We ran r2SCAN+rVV10 on Na2CdSiSe4 (space group I-42m) and found that its calculated smallest direct gap is 2.446 eV. When the (11-20) surface plane of CsLaTe$_2$ (space group #166) (slab thickness = 9.4 Å) is calculated with HSEsol, the electron affinity is 2.4 eV. We ran PBEsol on NaBeZn$_3$P$_3$ (space group #8) and found that its energy of mixing from NaBe4P3 and NaZn4P3 in the R-3m structure is 34.03 meV/atom. When a neutral Mg vacancy in ordered Ba$_{2.5}$Sr$_{2.5}$Mg (space group #12) (36-site supercell) is calculated with mBEEF, the density of states within about 0.4 eV of the Fermi level is 1.336 states/eV per atom. When Nb$_5$Cr (space group #65) is calculated with r2SCAN, the density of states within about 0.4 eV of the Fermi level is 1.203 states/eV per atom. We ran HSE06 on the (001) surface of Mg5In6Ga (space group Immm) (6.7 Å film) and found that its work function is 4.0 eV. When ScInGa$_2$O$_6$ (space group #44) is calculated with LDA (remark: doubtful: it includes the strain energy of another functional's geometry), the energy of formation is -2.7 eV/atom. When substitutional Bi on the Sn site in ZrSnS$_2$Se$_2$ (space group #2) (1 in every 4 substituted) is calculated with LDA (remark: doubtful: it includes the strain energy of another functional's geometry), the substitution energy is 0.7 eV. We ran r2SCAN-L on MgCd2S3 (space group Cmc21) and found that its calculated band gap is 2.2 eV. When substitutional Ga on the Ge site (site 1 of 3) in ordered SrSi$_{0.25}$Ge$_{0.75}$ (space group #25) (1 in every 12 substituted) is calculated with HSE06, the density of states within about 0.4 eV of the Fermi level is 0.249 states/eV per atom. We ran PET-OMAD-S (machine-learned potential) on Y$_3$Sc$_3$RhPb$_2$ (space group #189) and found that its bulk modulus is 64 GPa. We ran PBEsol on the (11-20) surface plane of SrPtPdO$_6$ (space group #149) (slab thickness = 5.2 Å) and found that its electron affinity is 6.0 eV. When a sheet of Mo3Re2S10 (space group Cm) (1 layer) is calculated with BEEF-vdW (remark: doubtful: it includes the strain energy of another functional's geometry), the energy of formation is -0.6 eV/atom. When a neutral Sc vacancy (14-fold site) in Sc$_3$CoAg$_2$ (space group #65) (36-site supercell) is calculated with PBEsol, the density of states within about 0.4 eV of the Fermi level is 0.753 states/eV per atom. We ran PET-MAD-S 1.6 (machine-learned potential) on the (110) surface plane of BaGeAs$_2$ (space group #122) (slab thickness = 13.2 Å) and found that its surface energy is 0.5 J/m2. We ran r2SCAN+D4 on the (10-10) surface plane of In$_6$N$_3$PAs$_2$ (space group #157) (slab thickness = 11.5 Å) and found that its electron affinity is 4.7 eV. We ran HSE06 on substitutional Pt on the Cu site in SrCu$_2$O$_2$ (space group #141) (1 in every 12 substituted) and found that its substitution energy is 1.2 eV. When Fe$_3$Pt$_2$Ni$_3$ (space group #47) is calculated with r2SCAN, the density of states within about 0.4 eV of the Fermi level is 0.578 states/eV per atom, the spin polarisation near the Fermi level is -54.04 % and the largest spin moment on one atom is 3.318 μB. We ran HSE06 on MgZr$_2$As$_2$ (space group #127) (remark: doubtful: it includes the strain energy of another functional's geometry) and found that its energy of formation is -1.0 eV/atom. We ran PET-OMat-S+D3(BJ) (machine-learned potential) on substitutional Nb on the Ge site in stannite-type Cu$_2$ZnGeTe$_4$ (1 in every 5 substituted) and found that its substitution energy is 0.6 eV. When the (11-20) surface plane of ordered Hg$_{0.2}$Zn$_{0.8}$Se$_{0.4}$Te$_{0.6}$ (space group #160) (slab thickness = 4.2 Å) is calculated with HSE06, the calculated smallest direct gap is 2.874 eV. We ran PBEsol+DMFT on the (010) surface plane of MnPdTe$_4$ (space group #12) (slab thickness = 6.0 Å) and found that its largest lasting moment of a d shell in the paramagnet is 3.907 μB and its largest instantaneous moment of a d shell is 4.004 μB. When a (001) film of GeO2 (about 10 Å thick, with Se for the outermost O) is calculated with r2SCAN, the density of states within about 0.2 eV of the Fermi level is 0.071 states/eV per atom. When Ir7Rh2 (space group P-31m) is calculated with r2SCAN, the volume is 14 Å³/atom. We ran EAM (force field) on CoPt$_8$ (space group #139) and found that its volume is 15 Å³/atom. We ran HSE06 on Sr2TiO3F2 (space group P4/nmm) and found that its lattice constant a is 3.773 Å and its lattice constant c is 15.78 Å. Experimentally, it has a = 3.805, c = 15.566 Å (295 K, powder XRD). When BaPd$_2$P$_2$ (space group #67) is calculated with PBEsol, the density of states within about 0.4 eV of the Fermi level is 0.532 states/eV per atom. We ran DD-RSH-CAM on YAsO4 (space group P6222) and found that its calculated band gap is 9.0 eV. When a nanosheet of TiPtSe$_4$ (space group #12) (2-layer stack) is calculated with rVV10, the cleavage energy is 0.5 J/m2. We ran LDA on MnFe$_2$Co$_4$Pd$_2$ (space group #156) (remark: doubtful: it includes the strain energy of another functional's geometry) and found that its energy of formation is 0.1 eV/atom. We ran HSE06 on substitutional S on the Te site in Cu$_2$CdSnTe$_4$ (space group #121) (25% S doping) and found that its calculated gap between filled and empty levels is 0.710 eV. We ran r2SCAN+SOC on substitutional Ga on the Sn site (site 2 of 2) in NbMoSn$_2$S$_8$ (space group #25) (1 in every 4 substituted) (remark: doubtful: it includes the strain energy of another functional's geometry) and found that its substitution energy is 0.4 eV.